With HSE06, we obtain for Ni1 Pd1 Sn4 (R$\bar{3}$m) a V/N of 21.3 A^3/atom.
With HSE06, we obtain for Bi1 O4 V1 (C2/m) a V/N of 16.5 A^3/atom. Measurements on Bi1 O4 V1 (Pbcn) find a volume of 13.46 Å³/atom (diffraction).
Calculations on Mo3Ag (P2/m) with PET-OMat-S (machine-learned potential) yield a V/N of 16.2 A^3/atom.
With optB86b-vdW, we obtain for C4 Mo2 Si1 Zr1 (P3m1) a V/N of 12.9 A^3/atom.
With SOGGA11, we obtain for Ir1 Ni3 Sc2 (R$\bar{3}$m) a V/N of 15.2 A^3/atom.
With N12, we obtain for ordered Cd$_{0.75}$Hg$_{0.25}$S$_{0.5}$Te$_{0.5}$ (P3m1) (+2% [0001] uniaxial strain) a V/N of 30.0 A^3/atom.
With PBEsol, we obtain for As2 Ga1 Ge1 Ru4 Sr2 (Amm2) (remark: doubtful: it relaxed to a cell whose proportions differ from the given one's by over 8%) a V/N of 18.7 A^3/atom.
Calculations on Au1 C2 Na1 (P$\bar{6}$m2) with PBEsol yield a V/N of 21.6 A^3/atom.
With GFN1-xTB (tight binding), we obtain for Pb1 Te1 (P6$_3$/mmc) a V/N of 30.1 A^3/atom. In the lab, Pb1 Te1 (Fm-3m) shows a volume of 29.18 Å³/atom (diffraction).
Calculations on Ca2CdZnTe4 (I-4) with r2SCAN+D4 yield a V/N of 37.0 A^3/atom.
Calculations on Hg2 S1 Se1 Te1 Zn1 (P2$_1$) with PET-MAD-S 1.6 (machine-learned potential) yield a V/N of 27.7 A^3/atom.
With r2SCAN+SOC, we obtain for ordered CdSe$_{0.75}$Te$_{0.25}$ (Cmmm) a V/N of 24.3 A^3/atom.
With r2SCAN+SOC, we obtain for Cu3 Hg1 Pd2 (P4/mmm) a V/N of 14.1 A^3/atom.
With SG4, we obtain for Be2SeTe (P-4m2) a V/N of 19.3 A^3/atom.
With HSE03+SOC, we obtain for Al6 Hf1 Zn3 Zr2 (C2/m) a V/N of 16.8 A^3/atom.
Calculations on chalcopyrite CdGeAs$_2$ (I$\bar{4}$2d) (+3% [110] uniaxial strain) with HSE06 yield a V/N of 25.6 A^3/atom.